NiRb₃F₆ (space group I4/m) was studied in r2SCAN+U (remark: the magnetic order is undecided), where its largest atomic moment equals 0.90 μB, its magnetisation equals 0.07 T and its lead of parallel spins over the best other order equals 0.0 meV per magnetic atom.

Within r2SCAN+U, K2MnPdCl6 (space group P21/c) is found to have a largest atomic moment of 4.53 μB and a magnetisation of 0.33 T.

Within r2SCAN, Ir₂Np (space group Fd3̄m) is found to have a largest atomic moment of 3.59 μB, a magnetisation of 0.77 T, a size of the spin polarisation at Fermi level of 47 % and a lead of parallel spins over the best other order of 19 meV per magnetic atom. As measured, it has an ordered moment of 0.6 μB (cubic Laves phase (MgCu2 type), for Np, neutron diffraction or Mössbauer).

Within PBE, Fe₈V₄Y (space group I4/mmm) is found to have a largest atomic moment of 1.68 μB, a magnetisation of 0.64 T and a size of the spin polarisation at Fermi level of 7 %.

MnTiVO4 (space group P4122) was studied in r2SCAN+U, where its largest atomic moment equals 4.02 μB and its magnetisation equals 0.00 T.

CoCa₂O₂Br₂ (space group I4/mmm) was studied in r2SCAN+rVV10, where its largest atomic moment equals 2.35 μB, its magnetisation equals 0.00 T and its lead of parallel spins over the best other order equals -88.5 meV per magnetic atom.

NiFeP (space group I4̄m2) was studied in r2SCAN, where its largest atomic moment equals 2.19 μB, its magnetisation equals 0.00 T, its size of the spin polarisation at Fermi level equals 0.0 % and its lead of parallel spins over the best other order equals -91 meV per magnetic atom.

PtMnO₃ (space group Imm2) was studied in r2SCAN, where its largest atomic moment equals 4.26 μB, its magnetisation equals 0.00 T and its size of the spin polarisation at Fermi level equals 0.0 %.

Within r2SCAN, CuMnLaGe₂ (space group Cccm) is found to have a largest atomic moment of 3.61 μB, a magnetisation of 0.00 T, a size of the spin polarisation at Fermi level of 0.0 % and a lead of parallel spins over the best other order of -86 meV per magnetic atom.

Within r2SCAN+U, CuMoF8 (space group P21) is found to have a largest atomic moment of 0.73 μB, a magnetisation of 0.00 T and a lead of parallel spins over the best other order of -60 meV per magnetic atom.

Within r2SCAN, Sr2Fe3O3S2 (space group Pbam) is found to have a largest atomic moment of 3.20 μB, a magnetisation of 0.00 T and a lead of parallel spins over the best other order of -60 meV per magnetic atom. Measurements on it find an ordered moment of 3.75 μB (for Fe, 2 K, neutron powder diffraction).

CuPbIO₆ (space group P312) was studied in r2SCAN, where its largest atomic moment equals 0.99 μB, its magnetisation equals 0.00 T and its lead of parallel spins over the best other order equals -12 meV per magnetic atom.